Computed values

GGA-PBEsol gives GaVC2 (R3m, No. 160) a lattice constant a of 3.286 Å, a lattice constant c of 15.51 Å, a density of 4.970 g/cm³, a mean distance to the nearest neighbour of 1.905 Å and a shortest distance between two atoms of 1.811 Å.

GGA-PBEsol predicts that Fe replacing Ti (site 1 of 4) in Hf2Ti4C3N3 (Cm, No. 8) (Fe doping level: 12.5%) has a density of states within about 0.4 eV of the Fermi level of 0.348 states/eV per atom.

GGA-PBEsol gives Al replacing Ge in ordered Ge0.125Si0.875 (R3, No. 146) (1/4 substitution) a density of states within about 0.4 eV of the Fermi level of 0.146 states/eV per atom.

PBE+D3(BJ) gives a neutral Se interstitial in NbSeTe (P3m1) (36-atom cell) a density of states within about 0.4 eV of the Fermi level of 0.591 states/eV per atom.

GGA-PBEsol gives a (11-20)-oriented surface of Cd2PI (P3m1, No. 156) (4.3 Å slab) an ionization energy of 5.69 eV.

LDA (VWN) gives PtRhCo4Ni2Al8 (I4/mmm, No. 139) a density of states within about 0.4 eV of the Fermi level of 0.530 states/eV per atom, a spin polarisation near the Fermi level of 5.66 % and a largest spin moment on one atom of 0.378 μB.

LDA gives a (100)-oriented surface of IrSbS (Pmn2_1, No. 31) (9.6 Å slab) a work function of 5.25 eV.

GGA-PBEsol gives a (001)-oriented surface of Ta2HfSi6 (C222, No. 21) (19.9 Å slab) a density of states within about 0.2 eV of the Fermi level of 0.388 states/eV per atom.

HSE06@PBE predicts that a (110)-oriented surface of zinc blende carborundum (12.3 Å thick hydrogen-passivated film) has an ionization energy of 5.68 eV.

r2SCAN+rVV10 predicts that a nanosheet of ordered CuSe0.5Te0.5 (Pmm2, No. 25) (3-layer-thick film) has a calculated band gap of 0.00 eV.

PBE+rVV10L gives a sheet of Ga2TeSe (R3m) (3 layers) a calculated band gap of 0.54 eV. Experimentally, GaTe0.5Se0.5 (alloy, monoclinic, C2/m) has a band gap of 1.8 eV (nanostructure, photoluminescence).

vdW-DF-cx gives a (001)-oriented surface of MoSi2-type Au2Al (8.8 Å slab) a work function of 4.38 eV.

r²SCAN gives the (100) surface of NaCuSe (P4/nmm) (6.0 Å film) an electron affinity of 2.90 eV.

r²SCAN predicts that O substituting for C in HfWCGe (R3m) (1 in 7) has a lattice constant a of 3.229 Å, a lattice constant c of 19.65 Å, a mean distance from the doped site to its 6 nearest neighbours of 2.374 Å and a change in volume per atom of 1.311 %.

LDA gives a (0001)-oriented surface of tin(IV) oxide (SnO2) (P3_121, No. 152) (8.3 Å slab) a surface energy of 0.86 J/m2.

HSE predicts that a neutral Si-on-Ru antisite in FeSi-type ruthenium monosilicide (32-atom host supercell) (remark: doubtful) has a net spin moment of the cell of 1.998 μB.